DFT results

Ga5N2SbAs2 (P1) by DFT-PBEsol => mean distance from Sb to its 4 nearest neighbours 2.580 Å
WMoS2Se2 (P-6m2) by DFT-r2SCAN => calculated widest gap near the Fermi level 0.662 eV, calculated gap between filled and empty levels 0.662 eV; vs observed: WMoS2Se2 (alloy, P63/mmc): optical gap = 1.74 eV (nanostructure, UV-Vis absorbance)
WMoSSe3 (Pmn21), sheet, 3 layers by PBE+D3(BJ) => cleavage energy 0.60 J/m2
TaNbSe2S2I4, two-dimensional structure by DFT-PBEsol => mean distance to the nearest neighbour 2.533 Å, height between the outermost atoms 4.366 Å, lattice constant a 7.051 Å, lattice constant b 11.76 Å, mean distance from Nb to its 9 nearest neighbours 2.756 Å, mean distance from Ta to its 9 nearest neighbours 2.749 Å
BiSbSTe2 (R3m) by PBE+D4 (remark: doubtful: it includes the strain energy of another functional's geometry) => energy of formation -0.24 eV/atom
Al2PSb (Cm) by DFT-PBE => mean distance from P to its 4 nearest neighbours 2.425 Å
InGaAlSb3 (Imm2) by HSE06@PBE => calculated band gap 0.88 eV
SnBiSbTe4 (R3m), two-dimensional structure, 2-layer-thick film by optB88-vdW (remark: doubtful) => electron affinity 4.49 eV
Sr2SnBiP2 (P4mm) by MACE-MPA-0 (machine-learned potential) (remark: without LO-TO splitting) => top optical phonon 318 cm-1
Cu3Au-type PdCu3, (111) slab, 6.4 Å slab by PW91 (remark: doubtful) => density of states within about 0.2 eV of the Fermi level 0.357 states/eV per atom
Cd2ZnSeTe2 (P3m1), (11-20) slab, 8.8 Å slab by DFT-PBEsol => mean distance to the nearest neighbour 2.603 Å, distance between the film's outermost nuclei 7.489 Å, shortest distance between two atoms 2.584 Å
CrTaO4 (Pmn21), (100) slab, 9.1 Å slab by DFT-PBEsol => largest spin moment on one atom 2.274 μB
GeC7 (P-43m), neutral C vacancy (next to 3 C and 1 Ge), 64-atom cell, Ge-rich by DFT-PBE (remark: doubtful) => defect formation energy 0.15 eV
Cr2In (I4/mmm), (110) slab, 4.3 Å slab by DFT-r2SCAN => work function 4.82 eV
MgZn2-type ZrOs2, (10-10) slab, 4.5 Å slab by DFT-PBEsol => work function 4.01 eV
GeTiO3, two-dimensional structure by DFT-r2SCAN => electron affinity 4.01 eV
ordered RuGe0.5Si0.5 (P21), (100) slab, 9.6 Å slab by DFT-PBE => work function 4.58 eV
Cd6Se3TeS2 (Cm) by vdW-DF-C09 => hole mass (harmonic mean over directions) 0.200 m_e
Bi2Sb2Se3Te3 (Cm) by DFT-PBE => volume 33.1 Å³/atom
TiSSe (P63mc), sheet, 3 layers by optB88-vdW => density of states within about 0.2 eV of the Fermi level 0.190 states/eV per atom
In2NP (P3m1), (11-20) slab, 3.8 Å slab by PET-OMat-S (machine-learned potential) => surface energy 0.37 J/m2
B27 FeB, (001) slab, 4.0 Å slab by DFT-PBE => work function 4.73 eV; vs observed: FeB (Pnma): work function = 3.6 eV
K2ZnCdO3 (P21) by DFT-PBEsol => density 4.399 g/cm³, mean distance to the nearest neighbour 2.184 Å, lattice constant a 6.183 Å, lattice constant b 6.414 Å, lattice constant c 6.458 Å, β of the conventional cell 116.4 °
SrCo2As2 (I4/mmm), Si substituting for As, 10% Si by DFT-PBE => lattice constant a 3.993 Å, lattice constant c 11.41 Å, mean distance from the doped site to its 4 nearest neighbours 2.254 Å, change in volume per atom -0.918 %
ordered W0.5Mo0.5Si2 (C2/m) by DFT-PBEsol => density of states within about 0.2 eV of the Fermi level 0.085 states/eV per atom
MgCuO3 (R-3), (0001) slab, 4.6 Å slab by DFT-PBE => surface energy 0.94 J/m2
GeSe2O6 (P21/c) by DFT-r2SCAN => lattice constant a 5.077 Å, lattice constant b 6.856 Å, lattice constant c 8.838 Å, density 4.257 g/cm³, mean distance to the nearest neighbour 1.740 Å, β of the conventional cell 124.1 °; vs observed: density = 4.336 g/cm³ (α, monoclinic, single crystal, X-ray density from lattice parameters)
ZnCd7Te8 (P3m1) by DFT-r2SCAN (remark: doubtful: it includes the strain energy of another functional's geometry) => energy of formation -0.55 eV/atom
In5GaSe6 (Cm), two-dimensional structure, 1L by rVV10 => cleavage energy 0.32 J/m2
ZrTiGe2Si2 (F222) by DFT-PBEsol => volume 15.8 Å³/atom
SnSi (Pmma), (100) surface, 6.3 Å film, hydrogen-capped by DFT (LDA) => electron affinity 3.43 eV
1T-TiSe2, indium replacing titanium (InTi), 1/9 substitution by r2SCAN+rVV10 => substitution energy 3.19 eV